Formula  Space group  Case  Method  Calculated smallest direct gap [eV]  experiment
OsSe2  -  (001) film, about 9 Å thick, with S for the outermost Se  HSE06  0.856  -
Hf₂PS₂Cl  Pm, No. 6  2D sheet, 2-layer  optB86b-vdW  0.275  -
(110)-oriented antifluorite lithium selenide surface  Fm3̄m, No. 225  slab thickness = 8.5 Å  MS2  3.687  -
NbNO  I4₁md, No. 109  -  LAK  1.976  NbNO (P21/c): band gap = 2.1 eV (film)
Sb2Se3  Pnma  sheet, 1 layer  r²SCAN+D3(BJ)  1.087  bulk Sb2Se3 (orthorhombic, Pnma): smallest direct gap = 1.17 eV (298 K)
LiNbS₃  R3c, No. 161  -  HSE06@PBE  1.887  -
(100)-oriented orthorhombic magnesium silicon nitride surface  -  slab thickness = 10.6 Å  HSE06@PBE  3.518  MgSiN2 (Pna21): smallest direct gap = 6.35 eV (film, optical transmittance)
orthorhombic zinc silicon nitride  Pna2₁, No. 33  -  HSE06@PBE  5.197  -